Within PBE, rhombohedral Cr$_{4}$TaC$_{5}$ (space group R$\bar{3}$m) (↑↓↑↓ spin stacking of (11$\bar{2}$0) planes) is found to have a calculated band gap E$_{g}$ of 0.0 eV.
Within PBE+U, orthorhombic Co$_{6}$OF$_{11}$ (space group Amm2) is found to have a largest atomic spin magnetic moment of 3.050 μB.
Zr2BiAs3S12 (space group Pm) was studied in r2SCAN+rVV10, where its directionally averaged hole effective mass (harmonic mean) equals 1.499 m_e.
B2NP (space group P3m1) was studied in PET-OMAD-S (machine-learned potential), where its ΔH$_{f}$ equals -0.4 eV/atom.
trigonal HfSiGe$_{2}$ (space group P3m1) was studied in PBE, where its ΔH$_{f}$ equals 0.3 eV/atom.
Within PBEsol, tetragonal Al$_{2}$YLaO$_{6}$ (space group I$\bar{4}$2m) (-1.6% axial strain in the [100] direction) is found to have a calculated band gap E$_{g}$ of 3.5 eV.
Within r2SCAN, cubic niobium mononitride (remark: without LO-TO splitting) is found to have a highest optical phonon frequency at Γ of 384 cm⁻¹.
tetragonal GaBiO$_{3}$ (space group I4/mcm) was studied in r2SCAN, where its directionally averaged hole effective mass (harmonic mean) equals 1.536 m_e.
rock-salt CaS (space group Fm-3m) (-1.5% biaxial strain in the (001) plane) was studied in optB88-vdW, where its volume equals 22 Å^3/atom. Measurements on unstrained CaS (Fm-3m) find a volume of 23.03 Å³/atom (diffraction).
MgZn4O5 (space group R3m) was studied in SevenNet-0 (machine-learned potential), where its arithmetic mean of the Voigt and Reuss shear moduli equals 38.55 GPa, its aggregate Young's modulus Y (VRH) equals 105.0 GPa, its elastic modulus C$_{11}$ equals 197.0 GPa, its elastic modulus C$_{12}$ equals 99.05 GPa, its elastic modulus C$_{13}$ equals 82.99 GPa and its elastic modulus C$_{33}$ equals 210.3 GPa.
cubic MgGe$_{2}$TeO$_{6}$ (space group Fm$\bar{3}$m) was studied in SevenNet-l3i5 (machine-learned potential), where its volume equals 12 Å^3/atom.
HfSi5N8 (space group I-4) was studied in PBEsol (remark: doubtful: the cell is unstable against strain in DFT), where its elastic modulus C$_{11}$ equals 136.6 GPa, its elastic modulus C$_{12}$ equals 401.6 GPa, its elastic modulus C$_{13}$ equals 184.2 GPa, its elastic modulus C$_{33}$ equals 256.1 GPa and its elastic modulus C$_{44}$ equals 117.2 GPa.